Simulation summary

## CaC4O4 (I41/amd)
HSE06, without spin-orbit coupling results
computed band gap in the photodiode: 5.43 eV

## SrAu3Ga4 (P4/mmm)
r2SCAN meta-GGA results
density: 9.62 g/cm³
energy above competing phases: 2 meV/atom
cohesive energy: 3.41 eV/atom
states at Fermi level: 0.34 per eV per atom

## pyrite-type SnN2
HSE06 hybrid DFT results
least vertical distance from the electrons' band to the next, near its edge, in HSE06, up to 5 eV: 1.67 eV
mean mass of the heavier carrier in HSE06: 0.686 mₑ

## SrCaCu(PO4)2 (Cm)
r2SCAN+U results
formation energy: -2.8 eV/atom

## CsCd2Br5 (P21/m)
r2SCAN+rVV10 results
formation energy: -1.3 eV/atom

## rubidium polyphosphate (P2_1/c)
Boltzmann equation in r2SCAN results
share of the lattice thermal conductivity that is tunnelling between modes at 300 K by the Boltzmann equation in r2SCAN: 10.00 %
ratio of the best direction's lattice thermal conductivity to the worst's at 300 K by the Boltzmann equation in r2SCAN: 4.05
lattice thermal conductivity in its worst direction at 300 K by the Boltzmann equation in r2SCAN: 0.99 W/(m K)
mean width of the phonons, as a share of their frequency, at 300 K by the Boltzmann equation in r2SCAN: 3.30 %
mean lattice thermal conductivity in r2SCAN at 300 K: 2.12 W/(m K)

## ZnTi4N3 (P6_3/mmc)
phonons alone in r2SCAN, at 300 K results
mean free path of electrons at 300 K in r2SCAN: 2.7 nm

## AlGeO3 (P-31m)
Boltzmann equation in the hybrid HSE06 results
share of the lattice thermal conductivity that is tunnelling between modes at 300 K by the Boltzmann equation in HSE06: 1.00 %
ratio of the best direction's lattice thermal conductivity to the worst's at 300 K by the Boltzmann equation in HSE06: 1.50
lattice thermal conductivity in its worst direction at 300 K by the Boltzmann equation in HSE06: 33.86 W/(m K)
mean width of the phonons, as a share of their frequency, at 300 K by the Boltzmann equation in HSE06: 0.60 %
mean lattice thermal conductivity in HSE06 at 300 K: 45.05 W/(m K)

## Cs2CdSnTe4 (I-42m)
r2SCAN meta-GGA results
Debye mean of the sound speeds: 1.44 km/s
highest sound speed in any direction: 3.02 km/s
lowest sound speed in any direction: 1.08 km/s
acoustic impedance of a polycrystal: 12.0 MRayl
least lattice thermal conductivity at 300 K by Cahill's model: 0.23 W/(m K)

## ScGa7N8 (Cm)
ensemble Monte Carlo (on r2SCAN's valleys corrected by HSE06) results
mean velocity of electrons over their first 50 nm at 300 kV/cm: 3.51 10⁷ cm/s
drift velocity of electrons at 300 kV/cm: 2.38 10⁷ cm/s

## HfNiAl(11-21) slab (P-62m), spin-restricted
r2SCAN meta-GGA results
surface energy: 2.1 J/m2

## Y5CSe4 (I4/m)
r2SCAN meta-GGA results
width of the clear window above the lowest plasmon: 0.00 eV
width of the hyperbolic range of photon energy: 0.00 eV
chroma C*: 17
lightness L*: 45
redness a*: 4
yellowness b*: -17

## MnInAlS4 (R3m)
r2SCAN+rVV10 results
bulk modulus: 41 GPa

## Sc2TiO5 (Cmcm), temperature: 300
HSE06 hybrid DFT results
lattice thermal conductivity in its best direction at 300 K by the Boltzmann equation in HSE06: 9.78 W/(m K)
mean lattice thermal conductivity with one isotope of each element at 300 K by the Boltzmann equation in HSE06: 9.42 W/(m K)
share of the heat-carrying phonons' scattering that is by four-phonon collisions at 300 K by the Boltzmann equation in HSE06: 7.1 %
free path beyond which half of the heat is carried at 300 K by the Boltzmann equation in HSE06: 40.4 nm
lattice thermal conductivity along a at 300 K by the Boltzmann equation in HSE06: 9.71 W/(m K)
lattice thermal conductivity along b at 300 K by the Boltzmann equation in HSE06: 8.73 W/(m K)

## Rh2SnAs (P-6m2)
r2SCAN meta-GGA results
bulk modulus: 161 GPa

## InSb3S6 (Cmc2_1)
HSE06 hybrid DFT results
computed band gap: 2.0 eV

## TbZnSbO (P4/nmm)
r2SCAN meta-GGA results
lattice thermal conductivity along a at 300 K by the Boltzmann equation in r2SCAN: 3.26 W/(m K)
lattice thermal conductivity along b at 300 K by the Boltzmann equation in r2SCAN: 3.26 W/(m K)
lattice thermal conductivity along c at 300 K by the Boltzmann equation in r2SCAN: 1.53 W/(m K)
free path beyond which half of the heat is carried at 300 K by the Boltzmann equation in r2SCAN: 6.5 nm
mean lattice thermal conductivity with one isotope of each element at 300 K by the Boltzmann equation in r2SCAN: 2.69 W/(m K)
share of the heat-carrying phonons' scattering that is by four-phonon collisions at 300 K by the Boltzmann equation in r2SCAN: 14.1 %

## CaTa4O10 (P1)
HSE06 hybrid DFT results
computed least direct gap: 1.12 eV

## Mn5Si3-type pentatitanium trisilicide
isotropic Eliashberg theory in r2SCAN results
superconducting temperature by isotropic Eliashberg theory: 0.0 K

## delta-aluminum oxide hydroxide (Pmn2_1)
r2SCAN meta-GGA results
volume: 7 Å³/atom
experimental value: volume 7.05 Å³/atom (diffraction)

## HgCdSeS (R3m)
G₀W₀@r2SCAN (with r2SCAN's spin-orbit coupling added) results
computed least direct gap by G0W0 with spin-orbit coupling: 0.49 eV
computed excess of the least direct gap over the band gap by G0W0 with spin-orbit coupling: 0.00 eV

## Zr4Pd2O (Fd-3m)
r2SCAN meta-GGA results
mean ε2 of the transitions between bands from 800 to 2500 nm: 36.6
mean absorption of a small sphere in water from 700 to 1350 nm: 5.4 μm² per μm³
mean absorption of a small sphere in water from 400 to 700 nm: 14.3 μm² per μm³

## PS2 (P2_1)
Boltzmann equation in r2SCAN+rVV10 results
share of the lattice thermal conductivity that is tunnelling between modes at 300 K by the Boltzmann equation in r2SCAN: 7.00 %
ratio of the best direction's lattice thermal conductivity to the worst's at 300 K by the Boltzmann equation in r2SCAN: 2.31
lattice thermal conductivity in its worst direction at 300 K by the Boltzmann equation in r2SCAN: 0.97 W/(m K)
mean width of the phonons, as a share of their frequency, at 300 K by the Boltzmann equation in r2SCAN: 1.40 %
mean lattice thermal conductivity at 300 K by the Boltzmann equation in r2SCAN: 1.49 W/(m K)

## HfSeS (P3m1), (10-13) surface
r2SCAN+rVV10 results
surface energy: 0.5 J/m2